compound & space group & case & functional & remark & result & experiment \\
\hline
tetragonal Pd6YCa & P4/mmm & - & SCAN+rVV10 & - & density of states within about 0.4 eV of the Fermi level 0.716 states/eV per atom & - \\
monoclinic Cu3Ni2Y2(100) & C2/m & 8.8 Å film & r²SCAN & - & density of states within about 0.2 eV of the Fermi level 0.551 states/eV per atom & - \\
hexagonal Ga2Cu3Sc(10-10) & P63/mmc & 3.6 Å film & SOGGA & - & work function 4.22 eV & - \\
monoclinic Cd2MgSeTe2 & Cm & neutral Se vacancy (next to 2 Cd and 2 Mg), 36-atom cell & HSE & - & mean outward shift of the defect site's first shell of neighbours -0.155 Å; largest shift of a host atom 0.813 Å & - \\
tetragonal Sn2Pd4Ca(101) & I4/mcm & 14.5 Å film & optPBE-vdW & - & work function 4.30 eV & - \\
hexagonal InPdBa(10-10) & P-62m & 6.7 Å film & r2SCAN+D3(BJ) & - & work function 2.17 eV & - \\
monoclinic H3GaNF3 & C2 & As dopant on a N site, 1 in 6 & GGA-PBEsol & doubtful: it relaxed to a cell whose proportions differ from the given one's by over 8% & calculated widest gap near the Fermi level 4.050 eV; calculated gap between filled and empty levels 4.050 eV & - \\
monoclinic NbZr4CN4 & Cm & neutral Zr vacancy (site 1 of 4), 30-atom cell & GGA-PBEsol & - & density of states within about 0.4 eV of the Fermi level 0.266 states/eV per atom & - \\
orthorhombic Sr4SiGeO8 & Cmmm & - & rigid-ion Morse (force field) & - & volume 12.8 Å³ per atom & - \\
tetragonal Co4ScSb2(100) & P42/mnm & 7.3 Å film & HSE & - & work function 4.39 eV & - \\
Zn2TiMg & - & thin (110)-oriented layer, about 9 Å thick & LDA & - & work function 4.58 eV & - \\
tetragonal Zn10Ti5Zr3Hf2 & I4mm & - & r²SCAN & - & volume 16.7 Å³ per atom & - \\
tetragonal AlPt2Mg(110) & P4/mmm & 8.2 Å film & HSE12s+SOC & - & work function 4.49 eV & - \\
hexagonal Zn9Cu2Ca & P6/mmm & In dopant on a Zn site (8-fold site), 1 in 27 & HSE & doubtful: it includes the strain energy of another functional's geometry & substitution energy -0.22 eV & - \\
trigonal Pd3Co5 & P3m1 & - & HSE & - & calculated band gap 0.00 eV & - \\
B11 TiAu & P4/nmm & Mg substituting for Au, 1 in 16 & optB88-vdW & doubtful: it includes the strain energy of another functional's geometry & substitution energy 0.81 eV & - \\
tetragonal SnGe4(100) & I41/a & 9.2 Å film, hydrogen-capped & GGA-PBEsol & - & electron affinity 3.40 eV & - \\
Heusler AlCu2Ti & - & - & SevenNet-l3i5 (machine-learned potential) & - & volume 13.7 Å³ per atom & volume 13.66 Å³/atom (diffraction) \\
Hf6MoAl & I4/mmm & (100) surface, 11.3 Å film & HSE & - & calculated band gap 0.00 eV & - \\
monoclinic CaSrBa2Se4 & P2/m & neutral native Ba interstitial, 32-atom cell & r2SCAN+D3(BJ) & doubtful: the moment doesn't fit the electron count, so bands are partly filled on this k-mesh & calculated widest gap near the Fermi level 2.143 eV; calculated gap between filled and empty levels 0.000 eV & - \\
tetragonal Nb2TaGe2 & P4/mbm & Al dopant on a Ge site, 1 in 12 & r²SCAN & - & substitution energy -0.06 eV & - \\
tetragonal HgCd2PbSe4 & I-42m & - & HSE & - & energy of mixing from PbCd3Se4 and PbHg3Se4 in the I-42m structure 0.709 meV/atom & - \\
rhombohedral Fe2Sb3 & R-3c & - & SCAN+rVV10 & - & density of states within about 0.2 eV of the Fermi level 0.667 states/eV per atom; spin polarisation near the Fermi level -28.29 %; largest spin moment on one atom 1.476 μB & - \\
cubic GaNiRuMn(110) & F-43m & 6.2 Å film & HSE & - & work function 4.25 eV & - \\